crystal & space group & case & theory & result & experiment \\
\hline
MoCl$_{5}$ & Pnna, no. 52 & - & r2SCAN+U+rVV10 & calculated band gap 0.77 eV & - \\
Al$_{2}$Fe$_{3}$CoO$_{8}$ & C222$_{1}$, no. 20 & - & r2SCAN+U & maximum magnetic moment on an individual atom 3.99 μ_B; J$_{s}$ 0.24 T; energy gain of the FM state over the most stable alternative spin configuration -61 meV per magnetic atom & - \\
MnPTe3 & R-3 & - & r2SCAN with spin-orbit coupling in second variation & orbital moment m$_{L}$ of the most magnetic atom calculated with r²SCAN 0.024 μ_B & - \\
CaBaSi & Pnma, no. 62 & - & DFT-r2SCAN & volume per atom 33.0 Å³ per atom & - \\
TiUPa & P$\bar{6}$m2, no. 187 & - & DFT-r2SCAN & mass density 14.14 g/cm3; energy relative to the most stable decomposition products 18 meV per atom; cohesive energy per atom 5.54 eV/atom; DOS at E$_{F}$ 1.11 per eV per atom & - \\
Zn$_{18}$Ta$_{5}$ & P4/mmm, no. 123 & no spin & DFT-r2SCAN & mass density 10.19 g/cm3; cohesive energy per atom 2.86 eV/atom; DOS at E$_{F}$ 0.289 per eV per atom & - \\
Cu3AsS4 & Pmn21 & - & DFT-HSE06 & calculated smallest valence-to-conduction band separation at the same k-point 0.94 eV & smallest direct gap 1.44 eV (optical and photocurrent spectra) \\
AlCo$_{22}$Zr$_{6}$ & Fm$\bar{3}$m, no. 225 & - & DFT-r2SCAN & volume per atom 13.2 Å³ per atom & - \\
Ni$_{2}$Li$_{3}$O$_{5}$ & C2, no. 5 & - & r2SCAN+U & mass density 4.46 g/cm3; energy relative to the most stable decomposition products 28 meV per atom & - \\
TaAlMg$_{2}$O$_{6}$ & R3, no. 146 & - & an optimally tuned hybrid with spin-orbit coupling & calculated band gap 7.41 eV & - \\
TbSI & Cmcm, no. 63 & - & DFT-PBE & mass density 4.29 g/cm3; energy relative to the most stable decomposition products -26 meV per atom & TbSI (hexagonal): density 5.11 g/cm³ (X-ray density) \\
MnNa$_{2}$Cl$_{4}$ & Pbam, no. 55 & - & DFT-r2SCAN & volume per atom 22.5 Å³ per atom & volume 22.66 Å³/atom (diffraction) \\